Computed values

1. wolframite indium orthotantalate [P2/c]: LAK atomic volume 12.3 Å3/atom [expt.: volume 11.98 Å³/atom (diffraction)]
2. cubic TiFe [Pm-3m]: revTPSS atomic volume 12.5 Å3/atom [expt.: volume 13.18 Å³/atom (diffraction)]
3. half-Heusler MnIrSn: HSE06 atomic volume 19.6 Å3/atom [expt.: volume 19.69 Å³/atom (diffraction)]
4. C15 TaCo2: r2SCAN-L atomic volume 12.7 Å3/atom [expt.: volume 12.59 Å³/atom (diffraction)]
5. zinc-blende BeSe [F-43m]: HSE06 atomic volume 17.1 Å3/atom
6. monoclinic AuTeI [P2_1/c]: r2SCAN atomic volume 35.1 Å3/atom [expt.: volume 32.36 Å³/atom (diffraction)]
7. cubic cadmium difluoride: optB88-vdW atomic volume 13.4 Å3/atom [expt.: volume 13.03 Å³/atom (diffraction)]
8. monoclinic potassium ytterbium double tungstate: r2SCAN+rVV10 atomic volume 12.7 Å3/atom
9. monoclinic CoPS3 (cobalt thiophosphate) [C2/m]: PBE atomic volume 20.8 Å3/atom
10. Hf2Au [I4/mmm]: BLYP atomic volume 21.5 Å3/atom [expt.: volume 20.19 Å³/atom (diffraction)]
11. C15 LuRh2: MACE-MPA-0 (a learned potential that was trained on PBE), at its own relaxed structure and not DFT's atomic volume 17.6 Å3/atom [expt.: volume 16.99 Å³/atom (diffraction)]
12. C40 vanadium disilicide [P6_422]: r2SCAN+D4 atomic volume 12.4 Å3/atom [expt.: volume 12.82 Å³/atom (diffraction)]
13. orthorhombic SrB4O7 (strontium tetraborate) [Pmn2_1]: PET-OMat (a learned potential that was trained on PBE), at its own relaxed structure and not DFT's atomic volume 8.6 Å3/atom [expt.: volume 8.37 Å³/atom (diffraction)]
14. wurtzite ZnO [P63mc]: optB88-vdW atomic volume 12.2 Å3/atom [expt.: volume 11.80 Å³/atom (diffraction)]
15. α-potassium acid fluoride [I4/mcm]: BEEF-vdW atomic volume 14.9 Å3/atom [expt.: volume 13.68 Å³/atom (diffraction)]
16. orthorhombic CsGdHgSe3 [Cmcm]: r2SCAN+rVV10 atomic volume 31.2 Å3/atom [expt.: volume 31.44 Å³/atom (153 K, diffraction)]
17. alpha-nitrate of potash [Pnma]: revPBE+D3 atomic volume 16.7 Å3/atom [expt.: volume 15.96 Å³/atom (298 K, diffraction)]
18. CsCl-type rhodium aluminide: revPBE+D3 atomic volume 12.8 Å3/atom
19. Pd2Ga [Pnma]: HSEsol atomic volume 14.2 Å3/atom [expt.: volume 14.43 Å³/atom (295 K, diffraction)]
20. spinel FeV2O4: B3LYP atomic volume 11.2 Å3/atom [expt.: volume 10.79 Å³/atom (diffraction)]
21. cubic silicon diphosphide: B3LYP atomic volume 16.1 Å3/atom [expt.: volume 15.28 Å³/atom (diffraction)]
22. forsterite (Mg2SiO4) [Pnma]: HSEsol atomic volume 10.1 Å3/atom [expt.: volume 10.34 Å³/atom (296 K, diffraction)]
23. C15 TaV2: r2SCAN+D3 atomic volume 14.7 Å3/atom [expt.: volume 15.29 Å³/atom (diffraction)]
24. dimorphite (tetraarsenic trisulfide): r2SCAN atomic volume 29.3 Å3/atom [expt.: volume 26.28 Å³/atom (diffraction)]
25. tetragonal LaCuOTe (lanthanum copper oxytelluride) [P4/nmm]: rVV10 atomic volume 21.1 Å3/atom
26. tetragonal Cs2Ag2TiS4 [P4_2/mcm]: vdW-DF2 atomic volume 30.7 Å3/atom [expt.: volume 27.35 Å³/atom (153 K, diffraction)]
27. rock-salt yttrium(III) nitride [Fm-3m]: vdW-DF-cx atomic volume 14.4 Å3/atom [expt.: volume 14.50 Å³/atom (diffraction)]
28. cubic Au2HfAl [Fm-3m]: B3LYP atomic volume 18.5 Å3/atom
29. LaNiO2 [P4/mmm]: PBEsol, at 300 K with vibrations, on the crystal relaxed again in that atomic volume 12.9 Å3/atom
30. tetragonal Ba2Cu3O4Cl2 [I4/mmm]: HSE06 atomic volume 19.5 Å3/atom [expt.: volume 19.10 Å³/atom (diffraction)]
31. LuAg2 [I4/mmm]: PBE atomic volume 20.7 Å3/atom
32. orthorhombic aluminium tungstate: BLYP atomic volume 16.4 Å3/atom